LDA (VWN) predicts that NiAs₂ (space group C2/c, no. 15) has a theoretical energy band gap of 0.29 eV. In experiments on NiAs2 (β, rammelsbergite, marcasite type, Pnnm), the band gap is 0.05 eV (ceramic, thermal gap, approximate, from data at 400-500 K, resistivity vs temperature).
PBE gives Au₆KRbS₄ (space group Cm, no. 8) a theoretical energy band gap of 1.31 eV.
HSE06@PBE predicts that Bi₂Se₂ICl (space group Pmn2₁, no. 31) has a theoretical energy band gap of 2.16 eV.
PBE0 gives Ge₃Si (space group P3m1, no. 156) (+1.5% biaxial strain in the (0001) plane, other dimensions held) a theoretical energy band gap of 1.29 eV.
PBE predicts that Fe₃Pt (space group P2/m, no. 10) has a theoretical energy band gap of 0.00 eV.
PBEsol gives NbZrHfN₃ (space group I4mm, no. 107) (+2% biaxial strain in the (110) plane, other dimensions held) a theoretical energy band gap of 0.00 eV.
r2SCAN+D3(BJ)-ATM predicts that K3TaO8 (space group I-42m) (-0.75% biaxial strain in the (001) plane) has a theoretical energy band gap of 3.98 eV.
HSE06@PBE predicts that ferroelectric NbLiO₃ (started as R3c) has a theoretical energy band gap of 5.45 eV. Experimentally, it has an optical gap of 3.8 eV (single crystal, onset of fundamental absorption, approximate).
rev-vdW-DF2 predicts that Sn₃CuO₄ (space group P4mm, no. 99) (-1% biaxial strain in the (001) plane) has a theoretical energy band gap of 0.00 eV.
LAK gives TiNbAlC (space group P-3m1) (+1.5% biaxial strain in the (0001) plane) a theoretical energy band gap of 0.00 eV.
GW (G0W0@LDA) gives rhombohedral NbKO₃ a theoretical energy band gap of 3.61 eV.
r2SCAN predicts that ZrHfSiGe (space group Pm, no. 6) has a theoretical energy band gap of 0.00 eV.
WC gives YScInN3 (space group I4mm) (+2% biaxial strain in the (100) plane, other dimensions held) a theoretical energy band gap of 0.56 eV.
LDA gives Ni₃Ir₃Mn₂ (space group P4mm, no. 99) a theoretical energy band gap of 0.00 eV.
GLLB-SC predicts that Ge₂N₂O (space group Imm2, no. 44) (+3% uniaxial strain along [010], other dimensions held) has a theoretical energy band gap of 3.83 eV.
GW (G0W0@PBE) predicts that PbSnSTe (space group Pmn2₁, no. 31) (-1% biaxial strain in the (010) plane) has a theoretical energy band gap of 0.24 eV.
PBE predicts that Al₂InScN₄ (space group I-4, no. 82) has a theoretical energy band gap of 2.66 eV.
PBEsol predicts that an atomically thin sheet of C (+0.75% uniaxial strain in its plane, at right angles to a shortest lattice vector) has a theoretical energy band gap of 0.00 eV.
PBE0@PBE predicts that SnBaO₃ (space group Cmmm, no. 65) (on the lattice of PbSnO3) has a theoretical energy band gap of 2.97 eV. As measured, unstrained SnBaO3 (cubic perovskite, Pm-3m) has a band gap of 2.99 eV (single crystal, 300 K, optical absorption).
PBE gives Al₃GaIn₄N₈ (space group Cm, no. 8) a theoretical energy band gap of 0.71 eV.
HSEsol gives AlGa₂SbAs₂ (space group P3m1, no. 156) (-2% uniaxial strain along [11-20]) (remark: doubtful: the step to a band edge, which was taken from another method's bands, may not hold here) a theoretical energy band gap of 0.00 eV.
r2SCAN predicts that MoW₃Si₈ (space group Cmmm, no. 65) (-0.5% biaxial strain in the (100) plane) has a theoretical energy band gap of 0.00 eV.
PBEsol gives La2TiO5 (space group Pnma) a theoretical energy band gap of 3.41 eV.
GLLB-SC gives Al₂PAs (space group P3m1, no. 156) (+2.4% shear strain between [0001] and [1-100]) a theoretical energy band gap of 2.82 eV.
PBEsol predicts that VMnAsSb (space group P3m1, no. 156) has a theoretical energy band gap of 0.00 eV.
PBE+D3(BJ) gives CdAsTe₃ (space group C2/m, no. 12) a theoretical energy band gap of 0.00 eV.
PBEsol predicts that InGaCr₄C₂ (space group P-6m2, no. 187) has a theoretical energy band gap of 0.00 eV.
PBE+D3(BJ)+SOC predicts that InAlGa₂As₂Bi₂ (space group Pm, no. 6) has a theoretical energy band gap of 0.00 eV.
vdW-DF-cx gives VMoTe₄ (space group P-6m2, no. 187) a theoretical energy band gap of 0.00 eV.
GW (G0W0@PBE) gives AsTaO₄ (space group Cmmm, no. 65) (started as P-1) a theoretical energy band gap of 1.89 eV.
RPBE predicts that Pb3ZrTi2O9 (space group Cmm2) (at 7.5 GPa) has a theoretical energy band gap of 2.19 eV.
PBE gives AlMn (space group Pm-3m, no. 221) (+4.5% shear strain between [110] and [001]) a theoretical energy band gap of 0.00 eV.